crystal & symmetry & case & functional & result & measured \\
\hline
NaLiMn2O3 & P212121 & - & PBE+U & maximum local spin moment 4.500 Bohr magnetons & - \\
orthorhombic tridymite (SiO2) & C222_1, No. 20 & (001) in-plane biaxial strain of -0.75% & MACE-MPA-0 (machine-learned potential) & volume per atom 15.6 Å^3/atom & unstrained SiO2 (C2221): volume = 15.08 Å³/atom (diffraction) \\
LaCoSb & P6_3/mmc, No. 194 & - & DFT-PBE & unit cell dimension a 4.402 angstrom; c-axis length 17.10 angstrom & - \\
Cd2AsI & P3m1 & +4.5% shear strain between [0001] and [1-100] & PBE+D3(BJ) & theoretical electronic band gap 0.00 eV & - \\
CsCl-type ScAg & - & - & DFT-PBE & volume per atom 20.3 Å^3/atom & volume = 19.86 Å³/atom (diffraction) \\
hexagonal WC & - & - & DFT-PBEsol & bulk modulus 409 GPa & bulk modulus = 421 GPa \\
Sn4C3Ge & P3m1, No. 156 & - & rev-vdW-DF2 & volume per atom 19.0 Å^3/atom & - \\
Li4AuInSn2 & R-3m & - & PET-MAD-S 1.6 (machine-learned potential) & volume per atom 18.0 Å^3/atom & - \\